DFT results

| Formula | Space group | Case | Method | Remark | Calculated band gap [eV] | lab value |
|---|---|---|---|---|---|---|
| CdAl2SnO6 | P-3m1 | - | PBE0 | - | 1.13 | - |
| ordered In0.25Ga0.25Al0.5P | Pmm2 | - | PBEsol | - | 1.42 | - |
| Li2TaSbO6 | P4/m | - | PBE | - | 1.64 | - |
| PbCo2ZrO6 | P4/mmm | - | WC | - | 0.00 | - |
| BaCuTiO4 | I4mm | external pressure of 8 GPa | r²SCAN+rVV10 | - | 0.00 | - |
| ScInGaN3 | P3m1 | ε_biax = -0.8% in the (10-10) plane | HSE06 | - | 2.90 | - |
| hexagonal diamond Si | P63/mmc | +2.4% uniaxial deformation along [0001], cell otherwise fixed | PBEsol | - | 0.41 | unstrained Si (4-layer polytype, P63/mmc): band gap 1.2 eV (optical transmission) |
| RuFeBr6 | - | free-standing 2D crystal, biaxial strain ε∥ = -1.6% | HSE06 | doubtful | 0.00 | - |
| ordered CdS0.5Te0.5 | P-4m2 | - | mBJ | - | 1.65 | - |
| BC8 Sn | - | +2% strain applied along the [001] axis | PBEsol | - | 0.00 | unstrained Sn (α (gray tin), Fd-3m): band gap 0.0 eV (zero-gap) |
| PdAuSn8 | C222 | ε_biax = +1.5% in the (100) plane | PBE | - | 0.00 | - |
| V5Mn5Si6 | P31m | fixed Nb5Mn5Si6 cell | PBE | - | 0.00 | - |